Computed values

* Bi2MgO6 (P42/mnm): r2SCAN α_a (300 K) 5.4 ppm/K, coefficient of linear thermal expansion (CLTE) parallel to b at 300 K 5.4 ppm/K, α_c(300 K) 6.6 ppm/K
* alpha-PbO2-type tin(IV) oxide (No. 60): r2SCAN computed E_g^dir 2.08 eV, computed E_g^SOC 2.07 eV; vs experiment: SnO2 (Pbcn): band gap = 3.74 eV (film, optical transmission)
* La3Al5S12 (No. 230), at 600 K: r2SCAN ω at 50% κ_ph accumulation (100 nm grains) 42 1/cm, ω at 90% κ_ph accumulation (100 nm grains) 169 1/cm
* SnP2O7 (stannic pyrophosphate) (No. 2), electrons: r2SCAN + SOC absolute Seebeck coefficient S(T = 300 K) at doping level N = 1e+18 cm⁻³ -441 μV K⁻¹, absolute Seebeck coefficient S(T = 300 K) at doping level N = 1e+19 cm⁻³ -248 μV K⁻¹, absolute Seebeck coefficient S(T = 300 K) at doping level N = 1e+20 cm⁻³ -89 μV K⁻¹, absolute Seebeck coefficient S(T = 300 K) at doping level N = 1e+21 cm⁻³ -19 μV K⁻¹
* Li4(OH)3Br (P21/m), electrons: r2SCAN + SOC absolute Seebeck coefficient S(T = 600 K) at doping level N = 1e+18 cm⁻³ -507 μV K⁻¹, absolute Seebeck coefficient S(T = 600 K) at doping level N = 1e+19 cm⁻³ -311 μV K⁻¹, absolute Seebeck coefficient S(T = 600 K) at doping level N = 1e+20 cm⁻³ -134 μV K⁻¹
* K6Na3AlSb4 (P63/mmc): r2SCAN+rVV10 vibrational Helmholtz free energy at 50 K 20 meV per atom, vibrational Helmholtz free energy at 100 K 13 meV per atom, vibrational Helmholtz free energy at 200 K -15 meV per atom, vibrational Helmholtz free energy at 298 K -54 meV per atom, vibrational Helmholtz free energy at 600 K -219 meV per atom, vibrational Helmholtz free energy at 1000 K -498 meV per atom
* La3AuGeSe7 (No. 173): r2SCAN+rVV10 average on-site IFC (La) 101 N/m, average on-site IFC (Au) 91 N/m, average on-site IFC (Ge) 215 N/m, average on-site IFC (Se) 106 N/m
* TaIrSi (No. 216), at 300 K: r2SCAN third-order force as a percentage of the second-order force for classical thermal displacements 11, percentage contribution of four-phonon processes to the scattering of heat-carrying phonons 3, percentage of lattice thermal conductivity from wave-like tunnelling 0.00
* Ba2YGaS5 (No. 36): r2SCAN+rVV10 and r2SCAN 11 component of the elastic stiffness tensor in Voigt notation 104 GPa, 12 component of the elastic stiffness tensor in Voigt notation 29.3 GPa, 13 component of the elastic stiffness tensor in Voigt notation 33.9 GPa, 22 component of the elastic stiffness tensor in Voigt notation 62.0 GPa, 23 component of the elastic stiffness tensor in Voigt notation 37.1 GPa, 33 component of the elastic stiffness tensor in Voigt notation 64.9 GPa
* Bi2TeS2 (R3m): r2SCAN+rVV10 and r2SCAN ν of the strongest IR band 91 1/cm, integrated molar absorption coefficient of the strongest IR band 2632 km/mol, summed IR intensity ΣI_IR 4141 km/mol, highest polar LO phonon frequency 245 1/cm
* Bi3InTa4O16 (No. 1), electrons: HSE06 + SOC largest ratio of power factor to scattering time at 300 K 7.2 ×10¹⁰ W/(m K² s), largest ratio of power factor to scattering time at 600 K 10 ×10¹⁰ W/(m K² s), largest ratio of power factor to scattering time at 900 K 11 ×10¹⁰ W/(m K² s)
* ZnRe2O8 (P-3m1): r2SCAN+rVV10 ΔE_f -1.7 eV atom⁻¹